DFT (PBE) gives a neutral missing lanthanum atom in LaRuSi (#129) (24-atom cell, from the pure elements) a defect formation enthalpy ΔH_f of 2.88 eV.

r²SCAN+D3(BJ)-ATM predicts that anhydrite (CaSO4) (Cmcm) has a formation energy per atom of -2.45 eV atom⁻¹. When it is measured, the formation enthalpy is -1434.5 kJ/mol, or -2.4779 eV/atom (298 K, anhydrous).

DFT-LDA predicts that PtCoGeSi (#99) (remark: doubtful) has a density of electronic states g(E) within roughly 0.2 eV on either side of the Fermi level of 0.550 states/eV per atom.

DFT (PBE) predicts that Rb4SeS (P4/mmm) has a calculated density of 2.967 g/cc, a mean nearest-neighbor separation of 3.433 Å, an avg. distance from Se to its 8 NNs of 3.483 Å and an avg. distance from S to its 8 NNs of 3.422 Å.

DFT-LDA gives Ti2CoNiSi8 (Cmmm) a density of electronic states g(E) within roughly 0.4 eV on either side of the Fermi level of 0.389 states/eV per atom.

DFT (PBEsol) predicts that a (10-10)-oriented surface of hexagonal-diamond Ge (#194) (3.5 Å film, hydrogen-capped) has a CBM depth below vacuum of 3.40 eV.

DFT (PBEsol) gives silicon substituting for aluminum (site 3 of 7) in Ti4NiAl11 (#99) (9.09% Si) a density of electronic states g(E) within roughly 0.4 eV on either side of the Fermi level of 0.490 states/eV per atom, a cell spin magnetic moment of 0.003 μ_B and a largest single-site spin moment (m_max) of 0.001 μ_B.

DFT (PBEsol) gives the (11-20) surface of CdHgZnS3 (P3m1) (4.0 Å film) a CBM depth below vacuum of 3.98 eV.

DFT (PBE) gives Al4AsP3 (#215) a Vickers hardness H_V from an empirical formula of 6.832 GPa, an aggregate compressional wave velocity V_P of 7.226 km/s, a transverse elastic wave velocity in the polycrystal of 4.121 km/s and a θ_D^el of 490.5 K.

rev-vdW-DF2 gives a neutral missing germanium atom in TaGe2 (#153) (27-atom cell, Ta-rich) (remark: doubtful: it includes the strain energy of another functional's geometry) a defect formation enthalpy ΔH_f of 0.83 eV.

DFT-LDA predicts that a (001)-oriented surface of PdAs2 (#15) (8.0 Å film) has an electron work function of 4.95 eV.

MACE-MPA-0+D3(BJ) (machine-learned potential) predicts that CdInAlO4 (#160) has a shear modulus (VRH average) of 38.96 GPa, a Hill-averaged Young's modulus of 107.6 GPa, a single-crystal elastic constant C11 of 204.9 GPa, a single-crystal elastic constant C12 of 110.8 GPa, a single-crystal elastic constant C13 of 113.3 GPa and a single-crystal elastic constant C33 of 289.4 GPa.

DFT (PBE) predicts that a (0001)-oriented surface of Zr3C2 (#167) (10.7 Å film) has a density of electronic states g(E) within roughly 0.4 eV on either side of the Fermi level of 0.726 states/eV per atom.

vdW-DF-C09 gives hcp Li a V/N of 20.3 Å³ per atom. In the lab, it shows a volume of 21.34 Å³/atom (78 K, diffraction).

MACE-MPA-0 (machine-learned potential) predicts that a (110)-oriented surface of zinc-blende GaN (#216) (9.6 Å film) has a surface energy of 1.54 J/m2.

r2SCAN meta-GGA predicts that Al2TaNbO8 (Cm) has a calculated density of 5.303 g/cc, a mean nearest-neighbor separation of 1.830 Å, a length of lattice vector a of 16.07 Å, a unit-cell parameter b of 3.585 Å, a unit-cell parameter c of 4.955 Å and a lattice parameter β (conventional cell) of 90.05 degrees.

rev-vdW-DF2 gives 1T-CrTe2 (#164) a total magnetic moment per atom of 0.81 μB per atom. Experiment gives it a saturation moment per atom of 0.7 μB (magnetisation).

PET-MAD-S 1.6 (machine-learned potential) gives La3Pt3InGa2 (#38) a transverse elastic wave velocity in the polycrystal of 1.710 km/s and a θ_D^el of 201.9 K.

PBE+D3(BJ) predicts that a two-dimensional crystal of Sn3ZnO4 (#38) (2 layers) has an energy of cleavage of 0.45 J/m2.

DFT (PBEsol) predicts that a sheet of InTe (P-6m2) (3 layers) has a CBM depth below vacuum of 4.24 eV.

DFT (PBE) gives In substituting for Si in SiC (I-4m2) (under +0.5% of biaxial strain in the (001) plane, 1 in 16) a substitutional energy of 4.19 eV.

HSE06@PBE gives SnGeO4 (#65) a computed bandgap energy of 2.80 eV.

PBE+D3(BJ) predicts that arsenic substituting for selenium (site 1 of 2) in Pt2SSe2Te (#6) (1 in 8) has a substitutional energy of 0.24 eV.

MACE-MPA-0 (machine-learned potential) predicts that LiAg3 (#139) has a V/N of 17.3 Å³ per atom.

r2SCAN meta-GGA gives the (010) surface of TaNbP2 (Imm2) (10.0 Å film) an electron work function of 4.75 eV.

DFT (PBEsol) predicts that the (010) surface of Ga3AlP2As2 (Cm) (3.9 Å film) has a mean nearest-neighbor separation of 2.325 Å, a height difference between the highest and lowest nuclei in the film of 2.622 Å and a closest atom–atom distance of 2.284 Å.

DFT (PBE) predicts that a (11-20)-oriented surface of ZnSnN2 (#187) (5.5 Å film) has an electron work function of 4.65 eV. Experiment gives ZnSnN2 (Pna21) a work function of 4.04 eV (film, (001) face, UPS).

DFT (PBE) predicts that KFeS2 (#15) has a largest single-site spin moment (m_max) of 2.745 μ_B. When it is measured, the ordered moment is 2.43 μB (for Fe, moment 13 deg from chain axis).

rev-vdW-DF2 gives Sn3Ge5S3Se5 (#6) a CBM effective mass of 0.33 m_0.

optB88-vdW predicts that arsenic substituting for selenium (site 3 of 4) in Hf3TiSe8 (#10) (1 in 16) has a substitutional energy of 1.89 eV.

MACE-MPA-0 (machine-learned potential) gives SnTiSiO6 (#1) a bulk modulus B of 23 GPa.

DFT-LDA predicts that a (10-10)-oriented surface of sudburyite (PdSb) (10.6 Å film) has a surface energy of 0.98 J/m2.